Simulation summary

Hf2SrBaO6 (space group P4/mmm, tetragonal), +1% biaxial strain in the (001) plane
functional: DFT (PBE)
volume: 14.7 Å3/atom

Sn2CO6 (space group C222, orthorhombic)
functional: r²SCAN+D3(BJ)-ATM
ΔE_f: -1.16 eV atom⁻¹

zirconium orthosilicate (space group P21, monoclinic)
functional: MACE-MPA-0 (machine-learned potential)
ΔE_f: -3.01 eV atom⁻¹
observed: ZrSiO4 (zircon, I41/amd): formation enthalpy = -2033.4 kJ/mol (298 K)

thallium lead triiodide (space group Pm-3m, cubic), at 4 GPa
functional: PET-MAD-S 1.6 (machine-learned potential)
volume: 42.1 Å3/atom
observed: TlPbI3 (Cmcm) at ambient pressure: volume = 40.81 Å³/atom (diffraction)

Ni9Pt2Co (space group P4/mmm)
functional: MACE-MPA-0 (machine-learned potential)
volume: 11.8 Å3/atom

GaTaS2Se2 (space group Pm)
functional: PBE+D3(BJ)
volume: 21.9 Å3/atom

VCo3 (space group I4/mmm)
functional: MACE-MPA-0 (machine-learned potential)
bulk modulus K: 221 GPa

indium gallium zinc oxide (space group R3m, rhombohedral)
functional: DFT-LDA
calculated energy band gap: 1.32 eV
observed: InGaZnO4 (R-3m): band gap = 3.27 eV (powder, optical gap)

TaTi5C4 (space group P3m1, trigonal)
functional: DFT (PBE)
ΔE_f: -0.68 eV atom⁻¹

ZnCdMg2S4 (space group I-42m, tetragonal), +2.4% biaxial strain in the (001) plane
functional: PET-MAD-S 1.6 (machine-learned potential)
volume: 22.7 Å3/atom

beta-FeB (space group Pnma), +1.2% biaxial strain in the (001) plane
functional: DFT (PBE)
d_max from B to its first coordination shell: 1.802 Å
strain perpendicular to the (001) plane: -0.885 %

Co4CaO8 (space group R-3m, rhombohedral), +2% uniaxial strain along [0001], other dimensions held
functional: DFT (PBEsol)
calculated energy band gap: 0.00 eV

MoWSe4 (space group P-3m1, trigonal)
functional: rev-vdW-DF2
mass density: 8.010 g cm⁻³
average nearest-neighbor distance: 2.543 Å
unit-cell parameter a: 3.303 Å
lattice parameter c: 26.14 Å
mean Se-site bond distance (CN = 3): 2.543 Å

MoHfZrSi6 (space group P2, monoclinic)
functional: DFT (PBE)
ΔE_f: -0.49 eV atom⁻¹

CdAsTe3 (space group C2/m, monoclinic)
functional: PBE+D3(BJ)
ΔE_f: 0.03 eV atom⁻¹

Cu2ClBr (space group Amm2, orthorhombic)
functional: PET-MAD-S 1.6 (machine-learned potential)
volume: 17.8 Å3/atom

SrCaRu2O6 (space group I-42m), +1% uniaxial strain along [100]
functional: SevenNet-0 (machine-learned potential)
E_strained − E_unstrained: 0.403 meV/atom
tension-positive uniaxial stress: 1.088 GPa

Ge2Bi2O5 (space group P-3m1, trigonal)
functional: rev-vdW-DF2
volume: 15.4 Å3/atom

SnSi3 (space group Fmm2), +1% uniaxial strain along [001]
functional: DFT-LDA
lowest Γ-point phonon frequency excluding acoustic modes (imaginary reported as negative): 98.75 1/cm

GeSiO4 (space group C2, monoclinic), -1.5% uniaxial strain along [001], other dimensions held
functional: PBE+D3(BJ)
remark: doubtful
harmonic average of the effective mass of holes over crystal directions: 3.914 mₑ

AlInTi4P2 (space group P-6m2, hexagonal)
functional: DFT (PBE)
ΔE_f: -0.72 eV atom⁻¹

hcp rhenium (space group P63/mmc, hexagonal), at 10 GPa
functional: DFT-LDA
volume: 14.0 Å3/atom
observed: Re (P63/mmc) at ambient pressure: volume = 14.71 Å³/atom (diffraction)

LaBiFe2O6 (space group R32), -1.6% biaxial strain in the (0001) plane
functional: DFT (PBEsol)
mean density of states in a window of roughly ±0.2 eV centred on E_F: 0.565 states/eV per atom
spin polarisation of the electronic states near the Fermi level: -60.95 %
maximum spin magnetic moment on a single atom: 2.548 μ_B
⟨σ_∥⟩ (tension positive): -4.627 GPa

SnGaSrH (space group P3m1, trigonal)
functional: DFT (PBE)
remark: doubtful
average nearest-neighbor distance: 2.202 Å